According to PBE+D3(BJ), Au5 Cl4 H1 [I4/mmm, No. 139] (remark: doubtful: the gap is so narrow that the bands may be crossed or inverted) has a calculated smallest direct gap of 0.050 eV.
At the r2SCAN meta-GGA level, Ag1 W1 [Pm-3m, No. 221] shows an electronic DOS in a window of about ±0.2 eV centered on the Fermi energy of 1.177 states/eV per atom and an average v<sub>F</sub> of 3.902 10⁵ m/s.
According to PET-OMAD-S (machine-learned potential), ScInGaN3 [P-3m1] has an incompressibility of 189 GPa.
According to PET-OMAD-S (machine-learned potential), Hf1 Si2 [I4/mmm, No. 139] (remark: without LO-TO splitting) has a highest-frequency Γ mode without LO–TO splitting of 293 1/cm.
At the rVV10 level, Ge1 S1 [Fm-3m, No. 225] shows an atomic volume of 21 A^3/atom. Experimentally, Ge1 S1 (Pnma) has a volume of 20.48 Å³/atom (diffraction).
At the r2SCAN meta-GGA level, Ag1 La1 Sb2 [P4/nmm, No. 129] (biaxially strained by -1.2% in the (100) plane) shows an atomic volume of 26 A^3/atom.
At the DFT (PBE) level, huntite-type YSc<sub>3</sub>B<sub>4</sub>O<sub>12</sub> (remark: doubtful: it includes the strain energy of another functional's geometry) shows an enthalpy of formation of -3.1 eV per atom.
At the DFT (PBE) level, O6 Ru1 Sn1 Sr2 [I4/m, No. 87] (ε = +1.5% along [110], all other strain components zero) (remark: not the ground state) shows an average nearest-neighbour interatomic distance of 2.139 angstrom, a minimum first-shell distance around Ru of 1.979 angstrom and a first-shell Ru bond distance (max.) of 2.065 angstrom.
At the DFT (PBEsol) level, Hf1 O8 Ti1 Zr2 [Pmm2, No. 25] shows a first-shell O bond distance (max.) of 2.608 angstrom.
According to MACE-MPA-0 (machine-learned potential), Hg1 Pb6 Se8 Zn1 [P2/m, No. 10] has a softest optical mode frequency at q = 0 (negative if unstable) of -50.83 1/cm.
At the DFT (PBEsol) level, Ti4Co5Pt [P4/mmm] (remark: doubtful: it includes the strain energy of another functional's geometry) shows an enthalpy of formation of -0.3 eV per atom.
According to r2SCAN meta-GGA, diamond (C) (biaxially strained by -1.5% in the (001) plane) has an atomic volume of 5 A^3/atom. When unstrained C (Fd-3m) is measured, the volume is 5.67 Å³/atom (293 K, diffraction).
According to DFT-LDA, Al1 In5 Sb6 [P-4m2, No. 115] (6 GPa) has a hole conductivity effective mass (directional harmonic mean) of 0.059 m_0.
According to SevenNet-l3i5+D3(BJ) (machine-learned potential), Ge1 O8 Si2 Sn1 [Pm, No. 6] (biaxially strained by +1.5% in the (001) plane) has a total energy per atom referenced to zero strain of 4.877 meV atom⁻¹ and a ⟨σ<sub>∥</sub>⟩ (tension positive) of 5.568 GPa.
At the DFT (PBE) level, As2 B1 In4 N3 [R3m, No. 160] shows an electronic DOS in a window of about ±0.2 eV centered on the Fermi energy of 0.195 states/eV per atom.
According to PET-OMat-S (machine-learned potential), Co3 S1 Se1 Sn2 [R3m, No. 160] has an elastic stiffness c44 of 58.20 GPa.
At the EAM (force field) level, Fe1 Pd1 Pt2 [Pmmm, No. 47] shows a softest optical mode frequency at q = 0 (negative if unstable) of 71.80 1/cm.
At the DFT (PBEsol) level, MgCr2S4 [Fd-3m] (on the lattice of CdCr2S4) shows a maximum local spin moment of 2.904 Bohr magnetons.
According to DFT (PBEsol), Cd1 Cu2 O4 Zn1 [P4/mmm, No. 123] has an atomic volume of 10 A^3/atom.
According to DFT (PBEsol), Fe1 Pt1 [Pm-3m, No. 221] (remark: not the ground state; without LO-TO splitting) has a highest-frequency Γ mode without LO–TO splitting of 175 1/cm.
At the PBE0 level, Cd4 Se3 Te1 [Pmm2, No. 25] (lattice parameters set to Hg<sub>4</sub>Se<sub>3</sub>Te values) shows a calculated energy gap of 1.7 eV.
At the PBEsol+D3(BJ) level, C1 Mg3 Te1 [Pm-3m, No. 221] (biaxially strained by +0.8% in the (001) plane) shows an atomic volume of 18 A^3/atom.
At the GFN1-xTB (tight binding) level, Ge1 Si2 Sn1 [P-4m2, No. 115] (biaxially strained by -1% in the (110) plane) shows a softest optical mode frequency at q = 0 (negative if unstable) of 31.61 1/cm.
According to rev-vdW-DF2, Au5 Cu1 Sn2 [Pmm2, No. 25] (remark: doubtful: it includes the strain energy of another functional's geometry) has an enthalpy of formation of -0.1 eV per atom.
According to DFT (PBEsol), Ag1 In1 [P-3m1, No. 164] (biaxially strained by +1% in the (0001) plane) has a calculated energy gap of 0.0 eV.
At the PET-OMAD-S (machine-learned potential) level, Cd3 S1 Te5 Zn3 [Cm, No. 8] (biaxially strained by -0.5% in the (001) plane) shows a total energy per atom referenced to zero strain of 0.423 meV atom⁻¹ and a ⟨σ<sub>∥</sub>⟩ (tension positive) of -0.451 GPa.
At the DFT (PBEsol) level, Mn2 Se1 Te1 [P-6m2, No. 187] (uniaxial strain ε = -2.4% along [0001]) shows a net spin moment of 0.0 μB/atom.
At the PBE+D3(BJ)+SOC level, Ga1 In3 P4 [P-4m2, No. 115] (biaxially strained by -0.8% in the (001) plane) shows a calculated smallest direct gap of 0.713 eV. Measurements on In0.75Ga0.25P (P63mc) find a band gap of 1.6 eV (nanostructure, 10 K, photoluminescence assigned to band-to-band emission).
At the BLYP level, Cu1 K1 Mo1 N2 [P-4m2, No. 115] (uniaxial strain ε = -1.5% along [100]) shows a calculated energy gap of 0.0 eV.
According to DFT (PBEsol), B2 WMo (remark: doubtful) has an average v<sub>F</sub> of 5.948 10⁵ m/s.
According to DFT (PBEsol), As1 Ga4 P1 Sb2 [P3m1, No. 156] has a crystallographic density D<sub>x</sub> of 5.240 g cm⁻³, an average nearest-neighbour interatomic distance of 2.487 angstrom, a lattice parameter a of 4.118 angstrom, a cell length c of 13.56 angstrom and a ⟨d<sub>NN</sub>⟩ (Ga site, 4-fold coordination) of 2.532 angstrom.
At the DFT (PBE) level, As1 In1 Pt5 [P4/mmm, No. 123] (biaxially strained by +1% in the (100) plane) shows a cell length c of 7.226 angstrom, a crystallographic density D<sub>x</sub> of 16.30 g cm⁻³, an average nearest-neighbour interatomic distance of 2.639 angstrom, a minimum first-shell distance around As of 2.535 angstrom, a first-shell As bond distance (max.) of 2.566 angstrom and a strain perpendicular to the (100) plane of -1.284 %. As measured, unstrained As1 In1 Pt5 (tetragonal, P4/mmm) has a = 3.997, c = 7.055 Å.